Computed values

Task: estimate the r2SCAN+D3(BJ) result for NbMo2TaS8 (P-6m2) (at 4 GPa).
Answer: relative volume variation -6.219 %

Task: estimate the SevenNet-l3i5 (machine-learned potential) result for Zr10AlIn6Sn (P-31m).
Answer: wavenumber of the lowest-lying optical phonon at the Brillouin zone centre (negative if imaginary) 42.64 cm^-1

Q: What does PBEsol give for Na6CdBr8 (Fm-3m)?
A: The density is 3.573 g/cc, the mean NN distance is 2.874 angstrom, the lattice parameter a is 11.82 angstrom and the average distance from the Br site to its first coordination shell is 2.934 angstrom.

Q: What does rSCAN give for a 2D sheet of ZrSSe (remark: doubtful)?
A: The ionization potential (IP) is 6.82 eV.

Task: estimate the PBEsol result for InGaPAs (Pm) (biaxial ε∥ = +3%, (100) plane).
Answer: average volume per atom 25.0 Å³/atom

Q: What does LDA give for CuCl2 (P4/mmm) (remark: doubtful)?
A: The density of states within about 0.2 eV of the Fermi energy is 0.598 states/eV per atom.

Task: estimate the r2SCAN+D4 result for Al4PN3 (Cm).
Answer: average electron effective mass 0.29 mₑ

Task: estimate the PET-MAD-S 1.6 (machine-learned potential) result for BaAlSiH (P3m1) (biaxial ε∥ = -2.4%, (0001) plane).
Answer: wavenumber of the lowest-lying optical phonon at the Brillouin zone centre (negative if imaginary) 141.0 cm^-1

Q: What does PBE give for Hf3SnO8 (P-4m2) (P = 4 GPa) (remark: doubtful)?
A: The hole conductivity effective mass (directional harmonic mean) is 1.361 mₑ.

Q: What does PET-OMAD-S+D3(BJ) (machine-learned potential) give for ZrPtS4 (P2/m) (remark: without LO-TO splitting)?
A: The highest optical phonon frequency at Γ is 352 cm^-1.

In experiments on unstrained LiNbO3 (hexagonal, R3c), a = 5.147, c = 13.862 Å. In experiments on unstrained LiNbO3 (point group 3m, R3c), the density is 4.7 g/cm³ (single crystal).
Task: estimate the PBE result for trigonal LiNbO3 (biaxial ε∥ = -0.75%, (0001) plane).
Answer: lattice parameter a 5.147 angstrom, c lattice constant 14.06 angstrom, density 4.564 g/cc, mean NN distance 1.918 angstrom, smallest first-neighbour distance of niobium 1.883 angstrom and maximum first-shell bond length around niobium 1.883 angstrom

Q: What does GFN1-xTB (tight binding) give for InGa2P3 (Cc)?
A: The average volume per atom is 23.4 Å³/atom.

Task: estimate the SevenNet-l3i5 (machine-learned potential) result for HfWO5 (Pmn21) (remark: without LO-TO splitting).
Answer: highest optical phonon frequency at Γ 883 cm^-1

Q: What does r2SCAN give for GaSc3O6 (R3) (biaxial ε∥ = +0.5%, (0001) plane)?
A: The average volume per atom is 11.3 Å³/atom.

Experimentally, VBO3 (R-3c) has a net moment of 0.362 μB/atom (from static magnetisation).
Q: What does PBEsol give for calcite-type VBO3 (R-3c)?
A: The net spin moment is 0.40 μ_B/atom.

Task: estimate the PW91 result for Zn2SeTe (P3m1).
Answer: average volume per atom 26.5 Å³/atom

Q: What does LDA give for 1:2 ordered perovskite Ba3MgNb2O9 (-1.2% strain applied along the [0001] axis)?
A: The hole conductivity effective mass (directional harmonic mean) is 1.200 mₑ.

Measurements on TaC (Fm-3m) find a bulk modulus of 330 GPa.
Task: estimate the PET-OMat-S (machine-learned potential) result for zincblende TaC.
Answer: incompressibility 220 GPa

Task: estimate the PBEsol result for FeCoNi2 (R3m).
Answer: enthalpy of formation 0.08 eV per atom

Task: estimate the HSE06@PBE result for WMo3S3Se5 (P3m1) (biaxially strained by +2.4% in the (0001) plane, cell otherwise fixed).
Answer: calculated lowest direct band-gap energy E_dir 1.795 eV

Q: What does PBE give for AgCuHgI4 (P222)?
A: The calculated VBM–CBM gap is 0.59 eV.

In experiments on unstrained ZrCo6Ge6 (P6/mmm), the volume is 13.32 Å³/atom (diffraction).
Task: estimate the r2SCAN+rVV10 result for ZrCo6Ge6 (P6/mmm) (biaxial ε∥ = +1%, (0001) plane).
Answer: average volume per atom 13.0 Å³/atom

Task: estimate the PET-OMat-S (machine-learned potential) result for InAl2P2As (P3m1).
Answer: incompressibility 68 GPa

Task: estimate the PBE+D3 result for Ag2PbAsI (P3m1) (biaxial ε∥ = +0.75%, (0001) plane).
Answer: average volume per atom 28.1 Å³/atom